Simulation summary

[MACE-MPA-0 (machine-learned potential)] RuCrCN (space group P6₃mc), at 5 GPa: volume = 8 Å³ per atom
[DFT-PBE] InGaAl₂Sb₄ (space group Pmm2): volume = 32 Å³ per atom
[vdW-DF-C09] Pt₂Se₃Te (space group P3m1): volume = 22 Å³ per atom
[DFT (r2SCAN)] In₈P₇As (space group Cm), -2% biaxial strain in the (010) plane: volume = 25 Å³ per atom
[DFT (r2SCAN)] γ-lanthanum: volume = 39 Å³ per atom; vs measured: La (Fm-3m): volume 37.30 Å³/atom (diffraction)
[CHGNet 0.3.0 (machine-learned potential)] CoRh (space group P4/mmm), at 6 GPa: volume = 12 Å³ per atom
[DFT-PBEsol] BaSnCO (space group P3m1), at 3 GPa: volume = 19 Å³ per atom
[DFT (r2SCAN)] beta-chromium phosphate (space group Cmcm), -3% biaxial strain in the (001) plane (remark: not the ground state): volume = 10 Å³ per atom; vs measured: unstrained CrPO4 (Imma): volume 11.74 Å³/atom (diffraction)
[DFT-PBEsol] ThCr2Si2 (space group I4/mmm): volume = 17 Å³ per atom
[DFT-PBE] PtCoSi₂ (space group Pmn2₁): volume = 14 Å³ per atom
[DFT (LDA)] Hf₃CN₂ (space group C2/m): volume = 11 Å³ per atom
[DFT-PBE] barium oxide (space group P6₃/mmc): volume = 25 Å³ per atom